B1 CdS, uniaxial strain ε = +1% along [111]
functional: r2SCAN meta-GGA
cell volume per atom: 20.4 A^3/atom
measured: unstrained CdS (F-43m): volume = 24.81 Å³/atom (diffraction)

CsKAuP (P2₁/m, monoclinic), at p = 1 GPa
functional: DFT (PBEsol)
cell volume per atom: 29.2 A^3/atom

ScBiO₃ (Cc, monoclinic)
functional: HSE06+BSE
refractive index n at 589 nm with electron-hole interaction: 2.553

MoSnPb (Ima2)
functional: mBEEF
ΔHf: 0.19 eV atom⁻¹

LaGa6Al (P4/mmm)
functional: HSE06 hybrid DFT
ΔHf: -0.34 eV atom⁻¹

ZnTe (P6₄22, hexagonal), +2.4% biaxial strain in (112̄0), no Poisson relaxation
functional: WC
total energy per atom referenced to zero strain: 13.10 meV atom⁻¹
⟨σ∥⟩ (tension positive): 3.359 GPa

BaSrCuGa (R3m, rhombohedral)
functional: PET-MAD-S 1.6 (machine-learned potential)
remark: without LO-TO splitting
maximum zone-center phonon frequency (no LO-TO splitting): 162 1/cm

ordered Mg₀.₅Cd₀.₂₅Zn₀.₂₅Te (Pmm2, orthorhombic), shear strain of +1.12% between the [010] and [100] directions
functional: DFT (PBEsol)
softest optical mode frequency at q = 0 (negative if unstable): 33.91 1/cm
mean clamped-ion dielectric constant: 7.094
long-wavelength refractive index n∞ averaged over polarisation directions: 2.663

ScSbS (P4/nmm, tetragonal)
functional: r2SCAN meta-GGA
cell volume per atom: 22.7 A^3/atom

NaMoCl6 (R-3), +1% uniaxial strain along [0001]
functional: DFT-LDA
near-Fermi-level density of states (DOS, window half-width ≈ 0.2 eV): 0.724 states/eV per atom
spin polarisation in the vicinity of the Fermi level: 92.87 %
max. atomic spin moment ms: 0.809 μ_B
total energy per atom referenced to zero strain: 0.300 meV atom⁻¹
uniaxial stress σ (positive in tension): 0.358 GPa

Sc₆Sn₂N (P3̄m1, trigonal)
functional: r2SCAN meta-GGA
phonon-limited basal-plane resistivity at 300 K: 77.86 micro-ohm cm
phonon resistivity ρph parallel to c at T = 300 K: 103.2 micro-ohm cm
electron-phonon interaction constant lambda: 0.476
mean free path le of conduction electrons at 300 K: 2.268 nm

Mg2ScCu (I4/mmm)
functional: PET-OMat-S (machine-learned potential)
ΔHf: -0.13 eV atom⁻¹